Calculated properties

Within r2SCAN+rVV10, TiTcS2Br2 (Imm2) is found to have a formation energy of -1.16 eV per atom. Within r²SCAN, V(OH)2 (P-3m1) is found to have a theoretical band gap of 1.18 eV. Within r2SCAN+rVV10, Si2ON2 (Imm2) is found to have a magnetic moment of 0.00 μB per atom. ScPtSi (P-62m) was studied in r²SCAN, where its magnetic moment equals 0.00 μB per atom. Fr3CoO3(O2) (Ima2) was studied in r2SCAN+U, where its density equals 5.31 g/cm³. K2NbS3 (C2/m) was studied in HSE06, where its theoretical band gap equals 1.89 eV. Within r2SCAN+U, NaMnF3 (Fdd2) is found to have a volume of 14.4 Å³ per atom. Measurements on NaMnF3 (Pnma) find a volume of 12.76 Å³/atom (diffraction). Within r2SCANh, Li2ZnO2 (I-42d) is found to have a theoretical band gap of 3.75 eV. MgFe2As2 (P-4m2) was studied in r²SCAN, where its theoretical least direct gap equals 0.55 eV. Within r²SCAN, CrWN2 (Amm2) is found to have a shear modulus of 126 GPa and a Young's modulus of 327 GPa. NbMn6Ge6 (Immm) was studied in r²SCAN, where its density equals 7.85 g/cm³, its cohesive energy equals 3.94 eV/atom and its states at Fermi level equals 0.366 per eV per atom. Within GGA-PBE, NaNd(CO3)2 (Pmc21) is found to have a formation energy of -2.11 eV per atom. Ag2CdS2 (I-42d) was studied in r2SCAN+rVV10, where its formation energy equals -0.28 eV per atom. Within r2SCAN+rVV10, TiMn2N (P4/mmm) is found to have a formation energy of -0.96 eV per atom. Within r²SCAN, NaYPb (F-43m) is found to have a volume of 32.4 Å³ per atom. Within r²SCAN, Pd2Be (I4/mmm) is found to have a bulk modulus of 183 GPa.